Relaxed structures from a DFT study of Mo on Cu's site in Cu2O (Pn-3m)

They can include metastable forms and reference structures, such as a clean host or a free molecule. Learned potentials proposed many of the starting structures, and made any amorphous part.

A periodic cell (35 Cu, 1 Mo and 18 O atoms, charge +2, net moment 3 μB), relaxed in DD-RSH-CAM:
54
Lattice="0 -4.2466 -8.4931 -8.4931 0 4.2466 -4.2466 8.4931 0" pbc="T T T"
Mo -4.243 4.217 -8.472
O -3.191 1.074 -7.444
Cu -6.304 4.252 -6.475
Cu -4.255 -2.121 -6.395
Cu -6.371 0.021 -6.37
Cu -2.15 0.02 -6.362
Cu -4.252 2.177 -6.414
O -5.304 -1.05 -5.34
O -1.084 -1.053 -5.331
O -9.556 3.21 -5.293
O -5.294 3.232 -5.33
Cu -2.125 -2.102 -4.251
Cu -4.27 0.028 -4.263
Cu -6.342 2.158 -4.259
Cu -4.199 4.249 -4.253
Cu -6.341 -2.109 -4.248
Cu -8.48 0.023 -4.237
Cu -2.128 2.129 -4.239
Cu -10.678 2.205 -4.238
Cu -8.468 4.255 -4.231
O -7.413 1.099 -3.203
O -3.232 1.11 -3.19
O -7.389 5.308 -3.185
O -7.333 -3.142 -3.097
Cu -6.369 -0.003 -2.177
Cu -2.172 -0.01 -2.189
Cu -8.465 -2.093 -2.1
Cu -8.46 2.118 -2.113
Cu -4.245 2.139 -2.08
Cu -10.529 4.234 -2.071
Cu -6.361 4.245 -2.09
Cu -4.215 6.319 -2.149
Cu -8.475 6.356 -2.15
O -5.362 7.347 -1.177
O -5.321 -1.081 -1.126
O -9.499 3.146 -1.017
O -5.314 3.161 -1.026
Cu -8.522 0.006 -0.008
Cu -4.286 -0.029 -0.041
Cu -2.106 2.023 -0.031
Cu -6.407 2.12 0.033
Cu -8.467 4.246 0.03
Cu -4.258 4.232 0.02
Cu -10.588 6.343 -0.043
Cu -6.375 6.349 -0.019
O -3.221 1.035 1.033
O -7.47 1.049 1.09
O -11.615 5.298 1.055
O -7.439 5.34 1.091
Cu -10.572 4.223 2.118
Cu -8.507 6.391 2.142
Cu -6.433 0.016 2.192
Cu -8.507 2.061 2.218
O -9.561 3.166 3.241

A periodic cell (35 Cu, 1 Mo and 18 O atoms, charge +1, net moment 2 μB), relaxed in DD-RSH-CAM with forces of up to 0.15 eV/Å left:
54
Lattice="0 -4.2466 -8.4931 -8.4931 0 4.2466 -4.2466 8.4931 0" pbc="T T T"
O -3.025 0.96 -7.348
Cu -4.251 -2.08 -6.424
Cu -1.994 -0.123 -6.346
Cu -6.363 4.274 -6.331
Cu -4.072 2.049 -6.178
O -5.306 -0.951 -5.426
O -9.596 3.159 -5.382
O -0.959 -1.171 -5.281
O -5.228 3.262 -5.276
Cu -6.365 -2.049 -4.409
Cu -8.5 0.003 -4.305
Cu -4.234 0.066 -4.306
Cu -6.341 2.197 -4.271
Cu -8.513 4.222 -4.322
Cu -2.102 -2.138 -4.215
Cu -10.532 2.04 -4.232
Cu -4.226 4.334 -4.174
O -7.395 -3.199 -3.376
O -7.433 1.095 -3.271
O -3.184 1.101 -3.203
O -7.508 5.312 -3.227
Cu -4.498 6.691 -2.271
Cu -8.458 -2.193 -2.209
Cu -4.282 -2.089 -2.169
Cu -6.403 0.024 -2.199
Cu -8.468 2.141 -2.162
Cu -4.23 2.184 -2.159
Cu -10.581 4.245 -2.205
Cu -1.957 0.041 -2.107
Cu -6.363 4.319 -2.149
O -5.385 -1.067 -1.126
O -9.526 3.202 -1.087
O -5.257 3.284 -1.091
Cu -6.597 6.529 -0.581
Cu -4.287 -0.028 -0.061
Mo -0.14 -0.034 -0.117
Cu -6.317 2.18 -0.059
Cu -8.462 4.309 -0.076
Cu -8.452 0.009 -0.036
Cu -2.101 1.983 -0.041
Cu -10.613 2.17 -0.009
Cu -4.133 4.231 0.031
Cu -10.668 6.377 -0.003
O -4.869 6.884 0.322
O -7.413 5.432 0.907
O -7.395 1.12 1.003
O -3.24 1.011 1.055
O -11.72 5.417 1.159
Cu -6.37 4.373 1.994
Cu -8.493 6.397 2.026
Cu -8.516 2.115 2.077
Cu -6.535 -0.05 2.152
Cu -10.661 4.284 2.164
O -9.582 3.142 3.169

A periodic cell (35 Cu, 1 Mo and 18 O atoms, net moment 1 μB), relaxed in DD-RSH-CAM with forces of up to 0.11 eV/Å left:
54
Lattice="0 -4.2466 -8.4931 -8.4931 0 4.2466 -4.2466 8.4931 0" pbc="T T T"
O -2.917 0.976 -7.331
Cu -4.269 -2.062 -6.392
Cu -6.381 4.261 -6.412
Cu -1.912 -0.126 -6.319
Cu -4.032 2.041 -6.189
O -5.316 -0.958 -5.354
O -0.879 -1.198 -5.271
O -9.578 3.241 -5.345
O -5.249 3.244 -5.347
Cu -6.403 -2.114 -4.408
Cu -8.497 0.014 -4.309
Cu -4.213 0.049 -4.27
Cu -6.343 2.205 -4.303
Cu -8.497 4.302 -4.296
Cu -2.06 -2.119 -4.197
Cu -10.538 2.125 -4.236
Cu -4.239 4.303 -4.239
O -7.496 -3.296 -3.468
O -7.439 1.132 -3.285
O -3.141 1.057 -3.174
O -7.478 5.364 -3.186
Cu -8.481 -2.263 -2.253
Cu -10.649 4.226 -2.271
Cu -4.252 6.785 -2.275
Cu -4.315 -2.065 -2.167
Cu -6.423 0.062 -2.203
Cu -8.476 2.172 -2.171
Cu -4.183 2.179 -2.157
Cu -6.335 4.356 -2.131
Cu -1.924 0.026 -2.025
O -5.415 -1.034 -1.132
O -9.591 3.21 -1.13
O -5.183 3.331 -1.116
Cu -6.831 6.626 -0.357
Cu -4.325 0.027 -0.068
Cu -6.279 2.263 -0.098
Cu -8.545 4.264 -0.053
Mo -4.48 8.175 -0.081
Cu -8.404 0.035 -0.043
Cu -2.114 2.023 -0.033
Cu -10.6 2.122 -0.019
Cu -4.05 4.248 0.043
Cu -10.687 6.383 -0.022
O -4.962 6.58 0.284
O -7.371 1.214 0.934
O -7.532 5.337 1.013
O -3.264 1.058 1.054
O -11.718 5.359 1.101
Cu -8.501 2.158 2.04
Cu -6.413 0.06 2.055
Cu -10.646 4.266 2.141
Cu -6.411 4.318 2.057
Cu -8.544 6.409 2.083
O -9.57 3.142 3.172

A periodic cell (35 Cu, 1 Mo and 18 O atoms, charge -1), relaxed in DD-RSH-CAM:
54
Lattice="0 -4.2466 -8.4931 -8.4931 0 4.2466 -4.2466 8.4931 0" pbc="T T T"
O -2.879 0.941 -7.311
Cu -6.393 4.267 -6.41
Cu -4.347 -2.019 -6.343
Cu -1.882 -0.164 -6.298
Cu -4.018 2.014 -6.211
O -5.232 3.211 -5.366
O -9.521 3.255 -5.351
O -0.854 -1.238 -5.252
O -5.384 -0.905 -5.313
Cu -6.451 -2.102 -4.401
Cu -8.504 0.025 -4.323
Cu -10.523 2.109 -4.258
Cu -6.331 2.188 -4.319
Cu -8.474 4.308 -4.278
Cu -4.218 4.264 -4.269
Cu -2.05 -2.133 -4.169
Cu -4.241 0.069 -4.244
O -7.524 -3.322 -3.497
O -7.44 1.134 -3.294
O -3.115 1.037 -3.171
O -7.474 5.364 -3.15
Cu -8.523 -2.302 -2.279
Cu -10.67 4.198 -2.318
Cu -4.13 6.785 -2.26
Cu -6.435 0.054 -2.213
Cu -8.499 2.168 -2.198
Cu -4.151 2.172 -2.154
Cu -4.322 -2.058 -2.146
Cu -6.309 4.367 -2.118
Cu -1.896 0.04 -2.003
O -9.615 3.204 -1.16
O -5.43 -1.015 -1.123
O -5.148 3.339 -1.125
Cu -6.847 6.769 -0.261
Cu -6.261 2.294 -0.103
Cu -8.581 4.266 -0.08
Mo -4.475 8.118 -0.119
Cu -8.397 0.04 -0.038
Cu -4.386 0.074 -0.02
Cu -2.124 1.992 -0.027
Cu -10.601 2.114 -0.03
Cu -4.016 4.244 0.044
Cu -10.684 6.376 -0.041
O -4.946 6.523 0.264
O -7.357 1.245 0.921
O -7.545 5.345 0.956
O -3.347 1.109 1.122
O -11.702 5.327 1.064
Cu -8.503 2.159 2.036
Cu -6.445 4.353 2.047
Cu -6.431 0.066 2.082
Cu -10.629 4.26 2.126
Cu -8.525 6.415 2.062
O -9.566 3.148 3.163

A periodic cell (35 Cu, 1 Mo and 18 O atoms, charge +1), relaxed in DD-RSH-CAM with forces of up to 0.11 eV/Å left:
54
Lattice="0 -4.2466 -8.4931 -8.4931 0 4.2466 -4.2466 8.4931 0" pbc="T T T"
O -3.033 1.033 -7.39
Cu -4.24 -2.073 -6.445
Cu -1.984 -0.061 -6.377
Cu -6.355 4.299 -6.327
Cu -4.064 2.044 -6.091
O -5.296 -0.936 -5.434
O -0.937 -1.137 -5.325
O -9.616 3.209 -5.34
O -5.249 3.303 -5.233
Cu -6.365 -2.059 -4.428
Cu -8.489 0.004 -4.303
Cu -4.223 0.047 -4.289
Cu -10.64 2.156 -4.268
Cu -6.349 2.214 -4.256
Cu -8.521 4.273 -4.289
Cu -2.069 -2.105 -4.238
Cu -2.133 2.103 -4.243
Cu -4.194 4.345 -4.162
O -7.46 -3.238 -3.463
O -7.449 1.121 -3.266
O -3.138 1.008 -3.15
O -7.458 5.341 -3.225
Cu -8.423 -2.171 -2.243
Cu -4.316 -2.106 -2.212
Cu -6.404 0.027 -2.219
Cu -4.188 2.148 -2.153
Cu -8.511 2.153 -2.167
Cu -10.651 4.255 -2.238
Cu -6.334 4.329 -2.158
Cu -4.304 6.739 -2.239
Cu -1.836 0.024 -2.098
O -5.38 -1.068 -1.151
O -9.625 3.184 -1.117
O -5.216 3.289 -1.123
Cu -6.693 6.457 -0.566
Cu -4.257 -0.05 -0.087
Cu -8.422 0.033 -0.066
Cu -6.29 2.217 -0.084
Cu -8.575 4.259 -0.055
Mo -4.429 8.244 -0.089
Cu -2.075 1.97 -0.011
Cu -4.127 4.264 0.005
Cu -10.648 6.378 -0.013
O -5.113 6.861 0.558
O -7.518 5.374 0.933
O -3.209 0.998 1.042
O -7.365 1.154 0.961
O -11.662 5.4 1.169
Cu -6.411 4.353 1.998
Cu -6.411 0.029 2.07
Cu -8.475 2.134 2.057
Cu -8.561 6.383 2.059
Cu -10.615 4.24 2.171
O -9.552 3.098 3.204

A periodic cell (35 Cu, 1 Mo and 18 O atoms, net moment 3 μB), relaxed in DD-RSH-CAM with forces of up to 0.21 eV/Å left:
54
Lattice="0 -4.2466 -8.4931 -8.4931 0 4.2466 -4.2466 8.4931 0" pbc="T T T"
O -2.936 0.933 -7.268
Cu -6.343 4.262 -6.482
Cu -4.271 -2.074 -6.407
Cu -1.941 -0.16 -6.255
Cu -4.098 2.069 -6.317
O -5.362 -0.997 -5.39
O -9.616 3.172 -5.392
O -5.256 3.234 -5.406
O -0.94 -1.226 -5.188
Cu -6.403 -2.1 -4.347
Cu -8.48 0.036 -4.285
Cu -4.297 0.059 -4.312
Cu -6.34 2.197 -4.328
Cu -8.553 4.226 -4.309
Cu -4.258 4.277 -4.25
Cu -2.129 -2.165 -4.154
Cu -10.495 2.034 -4.2
O -7.42 -3.246 -3.298
O -7.407 1.133 -3.256
O -3.256 1.13 -3.244
O -7.55 5.294 -3.187
Cu -4.538 6.617 -2.266
Cu -6.41 0.036 -2.173
Cu -4.25 2.221 -2.164
Cu -10.588 4.226 -2.157
Cu -8.456 -2.235 -2.135
Cu -4.299 -2.088 -2.119
Cu -2.047 0.067 -2.122
Cu -8.451 2.163 -2.142
Cu -6.376 4.327 -2.123
O -5.42 -1.068 -1.091
O -5.231 3.333 -1.072
O -9.504 3.205 -1.05
Cu -6.556 6.636 -0.443
Mo -0.179 -0.023 -0.222
O -4.528 6.667 -0.156
Cu -4.286 -0.004 -0.075
Cu -6.301 2.226 -0.061
Cu -8.449 -0.015 0.038
Cu -2.125 2.072 -0.049
Cu -10.632 2.175 -0.015
Cu -8.45 4.325 -0.035
Cu -10.709 6.353 0.009
Cu -4.09 4.27 0.069
O -7.39 5.453 0.944
O -3.251 1.069 1.03
O -7.384 1.165 0.983
O -11.767 5.341 1.123
Cu -6.376 4.365 2.027
Cu -8.497 6.418 2.035
Cu -6.489 0.012 2.117
Cu -8.504 2.133 2.087
Cu -10.667 4.279 2.153
O -9.553 3.187 3.168

A periodic cell (35 Cu, 1 Mo and 18 O atoms, charge +2, net moment 1 μB), relaxed in DD-RSH-CAM:
54
Lattice="0 -4.2466 -8.4931 -8.4931 0 4.2466 -4.2466 8.4931 0" pbc="T T T"
Mo -4.246 4.222 -8.468
O -3.202 1.107 -7.476
Cu -6.271 4.24 -6.459
Cu -4.212 -2.131 -6.407
Cu -2.164 0.041 -6.389
Cu -4.258 2.219 -6.449
O -5.243 -1.024 -5.376
O -1.109 -1.037 -5.337
O -9.516 3.235 -5.282
O -5.283 3.218 -5.301
Cu -6.307 -2.076 -4.289
Cu -4.232 0.036 -4.277
Cu -10.676 2.248 -4.253
Cu -2.117 -2.087 -4.24
Cu -8.493 0.003 -4.235
Cu -6.346 2.134 -4.246
Cu -2.13 2.138 -4.243
Cu -4.205 4.248 -4.211
Cu -8.437 4.285 -4.219
O -7.384 -3.143 -3.185
O -7.442 1.085 -3.202
O -3.217 1.107 -3.191
O -7.376 5.341 -3.155
Cu -6.397 -0.004 -2.165
Cu -8.505 -2.084 -2.133
Cu -4.245 -2.119 -2.136
Cu -2.158 0.027 -2.143
Cu -8.485 2.127 -2.128
Cu -4.274 2.134 -2.11
Cu -10.581 4.24 -2.124
Cu -6.352 4.258 -2.085
Cu -4.207 6.338 -2.13
O -5.361 -1.091 -1.111
O -9.538 3.164 -1.055
O -5.336 7.411 -1.1
O -5.318 3.17 -1.035
Cu -8.516 -0.01 -0.023
Cu -4.298 -0.049 -0.034
Cu -2.06 1.982 0.011
Cu -6.4 2.112 0.015
Cu -8.503 4.231 0.018
Cu -4.251 4.238 -0.001
Cu -10.603 6.329 -0.016
Cu -6.407 6.354 0.02
O -3.212 0.985 1.04
O -7.445 1.019 1.073
O -11.6 5.276 1.092
O -7.473 5.293 1.099
Cu -6.362 4.253 2.108
Cu -6.45 -0.013 2.215
Cu -8.472 2.021 2.213
Cu -10.559 4.194 2.151
Cu -8.511 6.372 2.151
O -9.531 3.125 3.243

A periodic cell (36 Cu and 18 O atoms), relaxed in HSE06:
54
Lattice="0 -4.2466 -8.4931 -8.4931 0 4.2466 -4.2466 8.4931 0" pbc="T T T"
O -3.198 1.063 -7.381
Cu -6.383 0.02 -6.367
Cu -4.246 -2.111 -6.349
Cu -2.123 -0.001 -6.333
Cu -4.251 2.127 -6.317
Cu -6.368 4.245 -6.318
O -1.048 -1.06 -5.282
O -5.303 -1.026 -5.307
O -9.585 3.176 -5.29
O -5.304 3.191 -5.249
Cu -8.486 -4.234 -4.226
Cu -6.363 -2.094 -4.25
Cu -2.119 -2.122 -4.234
Cu -8.525 -0.01 -4.233
Cu -4.247 0.023 -4.221
Cu -10.637 2.119 -4.214
Cu -6.391 2.129 -4.214
Cu -2.14 2.127 -4.214
Cu -8.514 4.244 -4.242
Cu -4.234 4.268 -4.207
O -7.418 -3.157 -3.184
O -7.467 1.061 -3.174
O -7.446 5.312 -3.189
O -3.188 1.065 -3.137
Cu -8.481 -2.108 -2.112
Cu -4.252 -2.11 -2.128
Cu -6.386 0.015 -2.118
Cu -2.122 0.001 -2.085
Cu -8.526 2.12 -2.109
Cu -4.251 2.143 -2.096
Cu -10.623 4.258 -2.118
Cu -6.382 4.261 -2.123
Cu -4.236 6.382 -2.1
O -5.302 -1.036 -1.069
O -5.316 3.217 -1.052
O -9.584 3.184 -1.049
O -5.304 7.428 -1.026
Cu -8.48 0.013 0.019
Cu -4.247 0.005 0.021
Cu -2.139 2.107 0.035
Cu -6.371 2.151 0.01
Cu -8.518 4.25 0.005
Cu -4.258 4.262 0.033
Cu -10.599 6.395 0.006
Cu -6.381 6.373 0.026
O -3.19 1.046 1.111
O -7.422 1.085 1.076
O -11.654 5.339 1.08
O -7.46 5.315 1.07
Cu -6.374 0.009 2.135
Cu -8.504 2.124 2.139
Cu -10.62 4.251 2.143
Cu -8.521 6.369 2.135
O -9.584 3.164 3.204
